HSE06+D3 predicts that type-a KCuF3 has a local spin moment on Cu of 0.81 μB. As measured, KCuF3 (I4/mcm) has an ordered moment of 0.48 μB (polytype a, for Cu).

HSE06 gives CaCuP2O7 (P2_1/c, monoclinic) a local spin moment on Cu of 0.79 μB.

LDA gives Ba2YCu4O8 (Cmmm, orthorhombic) a local spin moment on Cu of 0.00 μB.

PBE0 gives Sr2CuO2Cl2 (I4/mmm, tetragonal) a local spin moment on Cu of 0.68 μB. When it is measured, the ordered moment is 0.34 μB (K2NiF4 type, single crystal, for Cu, 10 K, neutron diffraction).

vdW-DF2 predicts that paramelaconite (Cu4O3) has a local spin moment on Cu of 0.43 μB. Experimentally, Cu4O3 (I41/amd) has an ordered moment of 0.46 μB (for Cu, on Cu²⁺, the only magnetic site, by neutron diffraction, on a natural single crystal).

revPBE gives CuHg(SeO3)2 (P21/c) (remark: it relaxed far from the starting structure) a local spin moment on Cu of 0.58 μB.

revPBE+D3 predicts that CuSO4 (Pnma) has a local spin moment on Cu of 0.59 μB. In experiments on it, the ordered moment is 1 μB (powder, for Cu, neutron diffraction).

B3LYP predicts that Rb2CuCl4 (Cmce, orthorhombic) has a local spin moment on Cu of 0.61 μB.

revPBE+D3 gives CuCd(SeO3)2 (P2_1/c, monoclinic) a local spin moment on Cu of 0.61 μB.

PBE+D3 predicts that T′-phase Nd2CuO4 (remark: 4f moments left out) has a local spin moment on Cu of 0.00 μB. In the lab, it shows an ordered moment of 0.46 μB (for Cu, neutron scattering).

HSE06+D3 gives monoclinic CuF2 (P21/c) a local spin moment on Cu of 0.82 μB. As measured, it has an ordered moment of 0.75 μB (for Cu, at 1.9 K, by neutron diffraction, on a powder).

r2SCAN+U+rVV10 predicts that orthorhombic CuGeO3 has a local spin moment on Cu of 0.73 μB.

BLYP predicts that Ho-211 (BaHo2CuO5) (remark: 4f moments left out) has a local spin moment on Cu of 0.53 μB.

PBE0 gives Cs2CuCl4 (Pnma, orthorhombic) a local spin moment on Cu of 0.68 μB.

optB88-vdW predicts that triclinic CuWO4 has a local spin moment on Cu of 0.57 μB. Measurements on it find an ordered moment of 0.67 μB (triclinic cuproscheelite, for Cu).

r2SCANh gives BaCuB2O5 (C2, monoclinic) a local spin moment on Cu of 0.72 μB.

vdW-DF3-opt2 predicts that CuV2S4 (Fd-3m, cubic) has a local spin moment on Cu of 0.00 μB and a local spin moment on V of 1.05 μB.

PBE predicts that BaSm2CuO5 (Pnma) (remark: 4f moments left out) has a local spin moment on Cu of 0.54 μB.

r2SCAN+U predicts that CuAl2O4 spinel has a local spin moment on Cu of 0.75 μB.

r2SCAN+D4 gives brown phase BaNd2CuO5 (remark: 4f moments left out) a local spin moment on Cu of 0.61 μB.

vdW-DF2 gives Ba2CuTeO6 (C2/m) (remark: it relaxed far from the starting structure) a local spin moment on Cu of 0.52 μB.

r2SCAN+U+rVV10 predicts that Cu3Mg(OH)6Cl2 (P-3m1, trigonal) has a local spin moment on Cu of 0.72 μB.

HSE06+D3 predicts that BaY2CuO5 (Pnma, orthorhombic) has a local spin moment on Cu of 0.71 μB. In experiments on it, the ordered moment is 0.55 μB (orthorhombic Pnma, for Cu, neutron diffraction).

revPBE predicts that BaDy2CuO5 (Pnma, orthorhombic) (remark: 4f moments left out) has a local spin moment on Cu of 0.54 μB.

revTPSS gives CuSiO3·H2O (R-3, rhombohedral) a local spin moment on Cu of 0.66 μB.

r2SCAN+D3 gives Sr2CuO2Br2 (I4/mmm, tetragonal) a local spin moment on Cu of 0.50 μB.